First-principles data

Crystal, Space group, System, Method, Remark, Result, measured
GaNiO3, R-3, -, GGA-PBEsol, not the ground state, unit cell dimension a 4.947 angstrom; lattice parameter c 13.23 angstrom; mass density 6.266 g/cm³; average nearest-neighbor distance 1.924 angstrom, -
BiTlS₂, No. 166, -3.6% uniaxial strain along [11-20], GGA-PBEsol, -, unit cell dimension a 4.076 angstrom; lattice parameter c 22.03 angstrom; mass density 7.686 g/cm³; average nearest-neighbor distance 2.889 angstrom; minimum first-shell distance around Bi 2.812 angstrom; longest Bi bond length in the first coordination shell 2.832 angstrom, "unstrained BiTlS2 (R-3m): a = 4.104, c = 21.872 Å (295 K, diffraction)"
TiZrO₄, No. 8, +1.6% uniaxial strain along [010], GGA-PBEsol, -, unit cell dimension a 12.72 angstrom; lattice constant b 3.927 angstrom; lattice parameter c 6.744 angstrom; mass density 4.180 g/cm³; average nearest-neighbor distance 1.915 angstrom; minimum first-shell distance around O 1.741 angstrom, "unstrained TiZrO4 (orthorhombic, Pbcn): density = 5.15 g/cm³ (theoretical density from unit cell)"
cubic In₂CdS₄, -, -, GGA-PBEsol, -, unit cell dimension a 10.86 angstrom; mass density 4.883 g/cm³; average nearest-neighbor distance 2.552 angstrom, "a = 10.797 Å, density = 5 g/cm³"
MgCaSi, No. 62, -, GGA-PBEsol, -, unit cell dimension a 7.391 angstrom; lattice constant b 4.406 angstrom; lattice parameter c 8.226 angstrom; mass density 2.293 g/cm³; average nearest-neighbor distance 2.838 angstrom; minimum first-shell distance around Ca 3.066 angstrom, "a = 7.475, b = 4.427, c = 8.315 Å (296 K, diffraction, on the paper's own axes)"
L10 ZnPt, -, +0.5% biaxial strain in the (001) plane, GGA-PBE, -, unit cell dimension a 2.893 angstrom; lattice parameter c 3.487 angstrom; mass density 14.82 g/cm³; average nearest-neighbor distance 2.688 angstrom; minimum first-shell distance around Pt 2.688 angstrom; longest Pt bond length in the first coordination shell 2.893 angstrom, "unstrained ZnPt (P4/mmm): a = 2.864, c = 3.51 Å (diffraction)"
YLaO₃, No. 156, at 10 GPa, GGA-PBEsol, -, unit cell dimension a 3.732 angstrom; lattice parameter c 5.665 angstrom; mass density 6.704 g/cm³; average nearest-neighbor distance 2.270 angstrom; minimum first-shell distance around O 2.165 angstrom; longest O bond length in the first coordination shell 3.005 angstrom, -
6H-SiC, No. 186, +2% biaxial strain in the (0001) plane, GGA-PBEsol, -, unit cell dimension a 3.142 angstrom; lattice parameter c 15.05 angstrom; mass density 3.104 g/cm³; average nearest-neighbor distance 1.895 angstrom; minimum first-shell distance around Si 1.893 angstrom; longest Si bond length in the first coordination shell 1.917 angstrom, "unstrained SiC (6H, P63mc): a = 3.081, c = 15.11 Å (ceramic, X-ray diffraction), density = 3.21 g/cm³ (calculated from cell, X-ray)"
GaIn₄P₂Sb₃, No. 160, -, GGA-PBE, -, unit cell dimension a 4.441 angstrom; lattice parameter c 54.48 angstrom; mass density 5.119 g/cm³; average nearest-neighbor distance 2.654 angstrom; minimum first-shell distance around Ga 2.389 angstrom; longest Ga bond length in the first coordination shell 2.389 angstrom, -
Ga₂SeS, No. 187, -3.6% biaxial strain in the (0001) plane, r²SCAN+rVV10, -, unit cell dimension a 3.535 angstrom; lattice parameter c 16.13 angstrom; mass density 4.766 g/cm³; average nearest-neighbor distance 2.358 angstrom; minimum first-shell distance around Ga 2.316 angstrom; longest Ga bond length in the first coordination shell 2.433 angstrom, -
PbSn5O6, P4mm, -, rev-vdW-DF2, -, unit cell dimension a 3.871 angstrom; lattice parameter c 14.71 angstrom; mass density 6.755 g/cm³; average nearest-neighbor distance 2.249 angstrom; minimum first-shell distance around Sn 2.234 angstrom; longest Sn bond length in the first coordination shell 2.268 angstrom, -
zinc-blende CdSe, -, at 2 GPa, GGA-PBEsol, -, unit cell dimension a 6.020 angstrom; mass density 5.826 g/cm³; average nearest-neighbor distance 2.607 angstrom; minimum first-shell distance around Se 2.607 angstrom; longest Se bond length in the first coordination shell 2.607 angstrom; relative volume variation -3.365 %, "CdSe (cubic, F-43m) at ambient pressure: a = 6.07 Å; CdSe (zincblende, F-43m) at ambient pressure: density = 5.74 g/cm³ (300 K)"
ZrS2, -, sheet, GGA-PBEsol, -, unit cell dimension a 3.634 angstrom; average nearest-neighbor distance 2.550 angstrom; thickness between the outermost atoms 2.898 angstrom; minimum first-shell distance around S 2.550 angstrom; longest S bond length in the first coordination shell 2.550 angstrom, -
SnZnO2, Pm, -, PBE+D3(BJ), -, unit cell dimension a 4.600 angstrom; lattice constant b 3.295 angstrom; lattice parameter c 5.254 angstrom; mass density 4.924 g/cm³; average nearest-neighbor distance 1.963 angstrom; conventional unit cell angle β 113.8 deg, -
SnSi₅C₆, No. 156, -1.5% uniaxial strain along [11-20], LDA, -, unit cell dimension a 3.140 angstrom; lattice parameter c 15.54 angstrom; mass density 4.184 g/cm³; average nearest-neighbor distance 1.887 angstrom; minimum first-shell distance around Si 1.839 angstrom; longest Si bond length in the first coordination shell 1.918 angstrom, -
alpha-CdSO₄, -, -1.5% biaxial strain in the (001) plane, GGA-PBE, -, unit cell dimension a 6.471 angstrom; lattice constant b 4.798 angstrom; lattice parameter c 4.974 angstrom; mass density 4.483 g/cm³; average nearest-neighbor distance 1.619 angstrom; minimum first-shell distance around O 1.480 angstrom, "CdSO4 (Pmn21): a = 6.558, b = 4.698, c = 4.719 Å (diffraction, on the paper's own axes); unstrained CdSO4 (orthorhombic, Pmn21): density = 4.69 g/cm³ (298 K)"
Al₂GaInN₄, No. 156, -1% uniaxial strain along [1-100], GGA-PBEsol, -, unit cell dimension a 3.202 angstrom; lattice parameter c 10.59 angstrom; mass density 5.170 g/cm³; average nearest-neighbor distance 1.926 angstrom; minimum first-shell distance around N 1.868 angstrom; longest N bond length in the first coordination shell 2.179 angstrom, -
NbCu₂KSe₄, No. 40, -0.8% biaxial strain in the (001) plane, GGA-PBE, -, unit cell dimension a 7.773 angstrom; lattice constant b 19.17 angstrom; lattice parameter c 5.747 angstrom; mass density 4.461 g/cm³; average nearest-neighbor distance 2.568 angstrom; minimum first-shell distance around Nb 2.423 angstrom, "NbCu2KSe4 (Ama2): a = 7.645, b = 18.791, c = 5.663 Å (single crystal, 106 K, single-crystal X-ray diffraction, on the paper's own axes)"
La2LuCr3O9, P63cm, -, PBE+U, -, unit cell dimension a 6.270 angstrom; lattice parameter c 12.03 angstrom, -
Fe₃VNa₄O₈, No. 12, -, PBE+U, -, unit cell dimension a 11.40 angstrom; lattice constant b 6.133 angstrom; lattice parameter c 5.289 angstrom; conventional unit cell angle β 107.9 deg, -
AlGa₅N₆, No. 146, -, r²SCAN, -, unit cell dimension a 5.497 angstrom; lattice parameter c 15.48 angstrom; mass density 5.651 g/cm³; average nearest-neighbor distance 1.923 angstrom, -
TiBiFe2O6, R3, -, GGA-PBEsol, not the ground state, unit cell dimension a 5.295 angstrom; lattice parameter c 14.19 angstrom; mass density 6.717 g/cm³; average nearest-neighbor distance 1.979 angstrom; minimum first-shell distance around Fe 1.947 angstrom; longest Fe bond length in the first coordination shell 2.184 angstrom, -
TiTaAlC, P-6m2, at 8 GPa, GGA-PBEsol, -, unit cell dimension a 3.005 angstrom; lattice parameter c 13.54 angstrom; mass density 8.400 g/cm³; average nearest-neighbor distance 2.270 angstrom; Ta-site bond length averaged over the 3 nearest neighbours 2.152 angstrom, -
Cd4Zn2S3Se3, P3m1, -0.75% biaxial strain in the (0001) plane, GGA-PBE, -, unit cell dimension a 4.136 angstrom; lattice parameter c 20.75 angstrom; mass density 4.935 g/cm³; average nearest-neighbor distance 2.517 angstrom; minimum first-shell distance around S 2.354 angstrom; longest S bond length in the first coordination shell 2.568 angstrom, -
Ga3Al3P5As, P3m1, -, GGA-PBEsol, -, unit cell dimension a 3.870 angstrom; lattice parameter c 19.13 angstrom; mass density 3.479 g/cm³; average nearest-neighbor distance 2.371 angstrom; minimum first-shell distance around Al 2.368 angstrom; longest Al bond length in the first coordination shell 2.408 angstrom, -
TiSiN, I41md, +0.8% biaxial strain in the (001) plane, GGA-PBE, -, unit cell dimension a 4.273 angstrom; lattice parameter c 7.580 angstrom; mass density 4.318 g/cm³; average nearest-neighbor distance 1.947 angstrom; minimum first-shell distance around N 1.878 angstrom; longest N bond length in the first coordination shell 2.145 angstrom, -
TiTaNbCo9, P4mm, +1% biaxial strain in the (001) plane, GGA-PBE, -, unit cell dimension a 3.651 angstrom; lattice parameter c 10.72 angstrom; mass density 9.905 g/cm³; average nearest-neighbor distance 2.543 angstrom; minimum first-shell distance around Co 2.526 angstrom; longest Co bond length in the first coordination shell 2.582 angstrom, -
Ni₇YGd, No. 166, -, PBE+U, -, unit cell dimension a 4.948 angstrom; lattice parameter c 36.09 angstrom, -
ZrVS4, P-3m1, -0.5% biaxial strain in the (0001) plane, PBE+D3(BJ), -, unit cell dimension a 3.430 angstrom; lattice parameter c 11.12 angstrom; mass density 3.963 g/cm³; average nearest-neighbor distance 2.457 angstrom; minimum first-shell distance around Zr 2.519 angstrom; longest Zr bond length in the first coordination shell 2.519 angstrom, -
MnSnAs2O8, C2/c, -, PBE+U, -, unit cell dimension a 16.65 angstrom; lattice constant b 5.414 angstrom; lattice parameter c 8.369 angstrom; conventional unit cell angle β 114.9 deg, -
TiZrHf₂N₄, No. 8, -, LDA, -, unit cell dimension a 10.35 angstrom; lattice constant b 3.127 angstrom; lattice parameter c 5.421 angstrom; mass density 10.61 g/cm³; average nearest-neighbor distance 2.182 angstrom; conventional unit cell angle β 99.97 deg, -
Mo₃TiSe₃Te₅, No. 156, -3% biaxial strain in the (0001) plane, rev-vdW-DF2, -, unit cell dimension a 3.383 angstrom; lattice parameter c 27.62 angstrom; mass density 7.345 g/cm³; average nearest-neighbor distance 2.630 angstrom; minimum first-shell distance around Mo 2.546 angstrom; longest Mo bond length in the first coordination shell 2.718 angstrom, -